Simulation summary

compound	symmetry	case	observed	theory	remark	volume [Å³/atom]
Ru4WSc3	P4/mmm	-	-	HSE12	-	15.8
BiMn2S	C2/m	-	-	SevenNet-l3i5 (machine-learned potential)	-	17.9
Pd2CaAsP3	Imm2	(001) biaxial strain, ε = -1.2%	-	HSE	-	19.4
NiMoTi2	P4/mmm	-	-	PET-OMat-S (machine-learned potential)	-	14.7
Ta2ZrC	Cmmm	(001) biaxial strain, ε = +1%	-	optPBE-vdW	-	16.7
HfTiS2Se2	P3m1	-	-	r2SCAN+rVV10	-	22.6
GaIn2N3	P-3m1	(0001) biaxial strain, ε = -1%	-	GFN1-xTB (tight binding)	-	12.9
SrLuCuSe2S	Cmc21	-	-	HSE	-	23.3
TlRb2PO4	I-42m	-	-	AM05	-	19.9
Pt3SnGe2	P6/mmm	-	-	PET-OMat-S (machine-learned potential)	doubtful: it relaxed to a cell whose proportions differ from the given one's by over 8%	19.2
HgAg2GeTe4	I-42m	-	-	BLYP+D3(BJ)	-	32.5
AgCsC2	P4/mmm	-	-	DFT-LDA	-	27.7
SnNi2O4	Fd-3m	-	-	r²SCAN	not the ground state	11.1
Ag5Zn3Y2Ba2	P1	-	-	GGA-PBEsol	-	23.5
HgSn2Pb2S5	Cm	-	-	r2SCAN+rVV10	-	25.2
WY6O12	R-3	uniaxial [0001] strain of +2.4%	unstrained WY6O12 (R-3): volume 13.45 Å³/atom (diffraction)	GGA-PBEsol	-	13.4
InCoIrSc	F-43m	-	-	HSE	-	15.7
PtSi2	Fm-3m	-	-	vdW-DF-cx	-	16.4
WK2OCl5	I4mm	-	-	GGA-PBEsol	-	24.8
Mg6SeSTe4	C2/m	-	-	r²SCAN	-	23.8
YGaO2S	P4mm	-	-	r2SCAN+rVV10	-	15.3
NiFe5	P4/mmm	uniaxial [001] strain of +3%	-	HSE	not the ground state	12.5
Au2SrBaP2	P-3m1	-	-	vdW-DF2	-	27.1
SrBa3O4	Pm-3m	-	-	r²SCAN	-	20.4